## (010)-oriented orthorhombic Ca3 O7 Zr2 surface in Cmc2_1, No. 36
r2SCAN results
surface energy: 1.20 J/m²

## LiSc3Pt4 in P4/mmm, (103) surface
r²SCAN+rVV10 results
surface energy: 1.67 J/m²

## monoclinic Mo2 Ni1 P1 in P2_1/m, No. 11
r2SCAN results
density: 8.71 g/cm³
energy above competing phases: 165 meV/atom
cohesive energy: 5.09 eV/atom
states at Fermi level: 0.67 per eV per atom

## InGeSe in R-3m
r²SCAN+rVV10 results
shear modulus: 20 GPa
Young's modulus: 51 GPa

## monoclinic Ba5 Pt3 in C2/m, No. 12
r2SCAN results
formation energy: -0.71 eV per atom

## Ta3ZnN in Cmcm, neutral N vacancy, N-rich
r2SCAN results
formation energy: 3.33 eV

## orthorhombic Ge4 Hf1 Ti1 in Amm2, No. 38
r2SCAN results
shear modulus: 77 GPa
Young's modulus: 190 GPa

## rhombohedral Hg2 S1 Se1 in R3m, No. 160
r²SCAN+rVV10 results
formation energy: -0.21 eV per atom

## orthorhombic Ba2 Ge1 Pd2 in Fdd2, No. 43
r²SCAN+rVV10 results
net magnetic moment: 0.00 μB per atom

## rhombohedral Mo31 O48 S1 in R3, No. 146
r²SCAN+U results
volume: 12.1 Å³ per atom

## hexagonal Cs2 O6 S2 in P6_3mc, No. 186
r2SCAN results
electronic permittivity by r2SCAN: 2.33

## cubic Cu1 In5 S8 in F-43m, No. 216
HSE06 results
calculated band gap: 1.14 eV
observed: Cu1 In5 S8 (alloy, Fd-3m): band gap = 1.35 eV (0 K, intrinsic resistivity and Hall effect)

## tetragonal Ba7 Cu16 O16 Sr1 in I-42m, No. 121
r²SCANh results
volume: 16.2 Å³ per atom

## tetragonal Br6 Cs4 Tl1 in P4/mnc, No. 128
r²SCAN+rVV10 results
mean electron effective mass: 0.62 electron masses

## monoclinic Ra3 S7 Sn2 in P2_1/c, No. 14
r²SCAN+rVV10 results
volume: 30.4 Å³ per atom

## tetragonal Hf1 O4 Si1 in I4_1/amd, No. 141
PBE0 results
calculated band gap: 8.02 eV
observed: Hf1 O4 Si1 (amorphous): band gap = 6.0 eV

## tetragonal Bi2 I1 La1 O4 in P4/mmm, No. 123
r2SCAN results
bulk modulus: 66 GPa

## monoclinic Hf8 N2 O1 in C2/m, No. 12
r2SCAN results
formation energy: -1.26 eV per atom

## (100)-oriented tetragonal O22 Pb18 Ti1 Zr1 surface in I4, No. 79
r²SCAN+rVV10 results
ionization potential: 4.73 eV

## rhombohedral Mg5 N8 Ta3 in R-3m, No. 166
r2SCAN results
shear modulus: 157 GPa
Young's modulus: 377 GPa

## Tb2Ni2Sn in Immm, (011) surface, no spin
r2SCAN results
work function: 4.19 eV

## alpha-NaFeO2-type SrHfN2
an optimally tuned hybrid with spin-orbit coupling results
calculated band gap: 1.04 eV

## tetragonal Ag2 B1 In1 Se4 in I-4, No. 82
r2SCAN results
electrons' distance to the next band at their edge: 1.67 eV
holes' least distance to the next band, among the states near their edge: 0.80 eV
hole mass in the lightest direction: 0.70 mₑ
hole mass in the heaviest direction: 1.46 mₑ
distance from the holes' edge to the other spin's: 0.00 eV
holes' distance to the next band at their edge: 0.96 eV

## Sc4GeTe4 in C2/m
HSE06 results
calculated band gap: 0.00 eV